Simulation summary

Q: What does r²SCAN give for Na₂Nb₄O₁₁ [Cmm2, no. 35]?
A: The density is 4.46 g/cm3, the energy relative to competing phases is 30 meV atom⁻¹ and the cohesive energy per atom is 6.26 eV atom⁻¹.
Measurements on Na2Nb4O11 (C2/c) find a density of 4.75 g/cm³ (directly measured density).

Q: What does PBEsol give for Sr3TiNb2O10 [Cmcm] (remark: without LO-TO splitting)?
A: The top zone-centre optical mode is 833 cm⁻¹.

Q: What does HSE06 give for AsLi₃Sb₂Zn₃ [Imm2, no. 44]?
A: The net spin moment is 0.00 Bohr magnetons per atom.

Q: What does r2SCAN, from the optical spectrum give for L21 InPd₂Y?
A: The free-carrier plasma energy is 5.91 eV.

Q: What does r2SCAN+rVV10 give for BaP₃Th₂ [P-3m1, no. 164]?
A: The net spin moment is 0.00 Bohr magnetons per atom.

Task: estimate the DD-r2SCANH with spin-orbit coupling result for GaK₂NaP₂ [Ibam, no. 72].
Answer: excess of the smallest direct bandgap over the fundamental bandgap at the DD-r2SCANH level 0.08 eV

Q: What does r2SCAN+rVV10 give for Ba2Mg3SiAs2 [P63/mmc]?
A: The calculated Kane energy at the minimum direct band gap is 0.30 eV.

Q: What does HSE06 give for BaCrH3 [Pm-3m]?
A: The calculated band gap is 0.00 eV.

Q: What does r2SCAN+rVV10 give for GaNaOSe [Pmc2₁, no. 26]?
A: The E_form is -1.54 eV atom⁻¹.

Q: What does r²SCAN give for B₂Ca₃Ni₇ [R-3m, no. 166]?
A: The density is 5.79 g/cm3, the cohesive energy per atom is 4.58 eV atom⁻¹ and the DOS at EF is 0.21 per eV per atom.

Task: estimate the DD-r2SCANH with spin-orbit coupling result for La2AgSeBr5 [Pm].
Answer: excess of the smallest direct bandgap over the fundamental bandgap at the DD-r2SCANH level 0.00 eV

Q: What does r²SCAN give for HgMgPb [P4mm, no. 99]?
A: The net spin moment is 0.00 Bohr magnetons per atom.

Task: estimate the HSE06 result for LiScF4 [I4/mcm].
Answer: calculated min. direct gap 8.48 eV

Task: estimate the anisotropic Eliashberg theory in r2SCAN result for AgCdLa [P-62m, no. 189].
Answer: Tc within anisotropic Migdal-Eliashberg theory at the r2SCAN level 3.5 K

Task: estimate the r2SCAN+rVV10 result for AlF₆LiNa₂ [Ibca, no. 73].
Answer: net spin moment 0.00 Bohr magnetons per atom

Q: What does r²SCAN give for Na3Sb(AsF6)2F6 [R-3]?
A: The density is 3.42 g/cm3, the energy relative to competing phases is 1 meV atom⁻¹ and the cohesive energy per atom is 3.77 eV atom⁻¹.

Q: What does r2SCAN+rVV10 give for Hf₂InNb [Fm-3m, no. 225]?
A: The E_form is -0.10 eV atom⁻¹.

Task: estimate the r²SCAN result for AgAl₂Ir₃Zn₂ [P4/mmm, no. 123].
Answer: density 12.89 g/cm3, energy relative to competing phases 33 meV atom⁻¹, cohesive energy per atom 4.91 eV atom⁻¹ and DOS at EF 0.25 per eV per atom

Task: estimate the r2SCAN, of the electrons alone result for GeO₆Si₂ [C2, no. 5].
Answer: index of refraction (n) 1.595 and optical birefringence 0.018

Q: What does r2SCAN+rVV10 give for Au₃K₃P₂ [R-3m, no. 166]?
A: The E_form is -0.54 eV atom⁻¹.

Task: estimate the HSE06 result for rubidium tetrafluoroborate [I4₁/amd, no. 141].
Answer: calculated band gap 10.23 eV

Task: estimate the LDA result for Be₄C₃Mo [R-3m, no. 166].
Answer: 1/α at 30.4 nm (TDDFT) 14.7 nm, 1/α at 58.4 nm (TDDFT) 7.8 nm, TDDFT reflectance at 30.4 nm 1.25 % and TDDFT reflectance at 58.4 nm 33.0 %

Task: estimate the optB86b-vdW result for LaPdP [P63/mmc].
Answer: net spin moment 0.00 Bohr magnetons per atom

Task: estimate the r²SCAN result for AsBaGa₂H₂ [Cm, no. 8].
Answer: net spin moment 0.00 Bohr magnetons per atom

Task: estimate the r2SCAN+D4 result for alpha-molybdic oxide.
Answer: calculated band gap 2.34 eV
Experimentally, it has a band gap of 3.2 eV (orthorhombic alpha-MoO3).

Q: What does r²SCAN give for Rb5Hf2Cl13 [C2/m]?
A: The E_form is -2.26 eV atom⁻¹.

Q: What does HSE06 give for barium hexaselenohypodiphosphate [P2₁/c, no. 14]?
A: The calculated band gap is 3.13 eV.

Q: What does r2SCAN, of the electrons alone, at long wavelengths give for BrCl [Cmcm]?
A: The optical birefringence is 1.412 and the index of refraction (n) is 2.274.

Task: estimate the r²SCAN result for B₆Mg₂Rh [Cmmm, no. 65].
Answer: E_form -0.27 eV atom⁻¹

Task: estimate the r²SCAN result for In₂LiTcTi₂ [P4/mmm, no. 123].
Answer: atomic volume 17.3 Å³/atom

Task: estimate the PBE result for Au₃Bi₂Tl [P3m1, no. 156].
Answer: net spin moment 0.00 Bohr magnetons per atom

Task: estimate the r2SCAN+rVV10 result for BaK₃SbTe [P-6m2, no. 187].
Answer: modulus of volume elasticity 22 GPa, G 11 GPa and elastic modulus 29 GPa